Formula & Symmetry & Case & expt. & Method & Calculated electronic band gap [eV] \\
\hline
RbLiGeF6 & P312 & - & - & HSE06 hybrid DFT & 8.72 \\
RuB2 & Pmmn & -0.5% biaxial strain in the (010) plane & unstrained RuB2 (Pmmn): band gap 0 eV (a metal, no gap) & HSE12 & 0.00 \\